Compound & Space group & System & Method & Remark & Result & experiment \\
\hline
InAlPAs & Pmm2 & -3.6% biaxial strain in the (010) plane & DFT-r2SCAN & - & lattice constant a 3.924 Å; lattice constant b 4.207 Å; lattice constant c 5.583 Å; density 4.463 g/cm³; mean distance to the nearest neighbour 2.416 Å; shortest distance from In to its first shell of neighbours 2.530 Å & - \\
monoclinic Cs$_3$KAg$_2$P$_2$ & Pm, #6 & - & DFT-r2SCAN & - & computed band gap 1.3 eV & - \\
rhombohedral Ag$_7$TaO$_6$ & R3, #146 & - & DFT-r2SCAN & - & mean electron mass 0.48 m_e & - \\
tetragonal V$_4$Au & I4/m, #87 & - & PET-OMAD-S (machine-learned potential) & - & elastic constant C44 69.06 GPa; Poisson's ratio (Hill average) 0.332; longitudinal speed of sound in a polycrystal 5.352 km/s; transverse speed of sound in a polycrystal 2.683 km/s; elastic Debye temperature 375.5 K & - \\
rhombohedral MgHf$_2$C & R$\bar{3}$m, #166 & - & DFT-PBEsol & - & phonon-limited resistivity at 300 K 25 μΩ cm & - \\
tetragonal Ag$_5$Co & P4/mmm, #123 & - & DFT-PBEsol & - & energy of formation 0.2 eV/atom & - \\
rhombohedral SrZnO$_2$ & R$\bar{3}$m, #166 & (10$\bar{1}$0) plane strained biaxially by +2% & DFT-PBEsol & - & volume 19 Å³/atom & unstrained SrZnO2 (Pnma): volume = 13.90 Å³/atom (diffraction) \\
hexagonal ZrZnSn & P6$_3$/mmc, #194 & - & DFT-r2SCAN & - & density of states within about 0.2 eV of the Fermi level 0.709 states/eV per atom; Drude plasma energy (mean over directions) 4.382 eV; Drude plasma energy (in the basal plane) 3.670 eV; Drude plasma energy (along c) 5.538 eV; resistivity times mean free path, ρλ (mean over directions) 12.84 10⁻¹⁶ Ω m²; resistivity times mean free path, ρλ (in the basal plane) 19.37 10⁻¹⁶ Ω m² & - \\
monoclinic Sr$_4$GeTeI$_2$ & P2/m, #10 & +3% uniaxial deformation along [100], cell otherwise fixed & PET-OMAD-S (machine-learned potential) & without LO-TO splitting & top optical phonon 156 cm-1 & - \\
trigonal Pb$_3$SnS$_2$Te$_2$ & P3m1, #156 & under an applied pressure of 6 GPa & DFT-r2SCAN & - & lowest optical phonon at the zone centre (negative if imaginary) -26.12 cm⁻¹ & - \\
tetragonal SnSi$_5$ & I$\bar{4}$m2, #119 & +3% [001] uniaxial strain & PBEsol on HSE06 bands + spin-orbit coupling & - & hole mobility at 300 K (mean over directions) 4319 cm²/(V s); hole mobility at 300 K (across the stress, on average) 4373 cm²/(V s) & - \\
tetragonal Cu$_2$Al & I4/mmm, #139 & with the lattice vectors of Au$_2$Al & r²SCAN+rVV10 & - & density of states within about 0.2 eV of the Fermi level 0.298 states/eV per atom; mean Fermi velocity 10.10 10⁵ m/s & - \\
tetragonal Ba$_2$RuN$_2$ & I4/mmm, #139 & - & DFT-HSE06 & - & computed band gap 0.3 eV & - \\
hexagonal BaTiAs$_2$ & P6$_3$/mmc, #194 & (0001) plane strained biaxially by +2.4% & DFT-HSE06 & without LO-TO splitting & top optical phonon 256 cm-1 & - \\
NbPtSi2 & P4/nmm & - & DFT-HSE06 & - & lowest optical phonon at the zone centre (negative if imaginary) 73.00 cm⁻¹ & - \\
trigonal NaTlAu$_2$Te$_2$ & P$\bar{3}$m1, #164 & - & PET-OMAD-S (machine-learned potential) & - & shear modulus (Hill average) 14.38 GPa; Young's modulus (Hill average) 38.15 GPa; elastic constant C11 97.80 GPa; elastic constant C12 59.68 GPa; elastic constant C13 17.84 GPa; elastic constant C33 28.82 GPa & - \\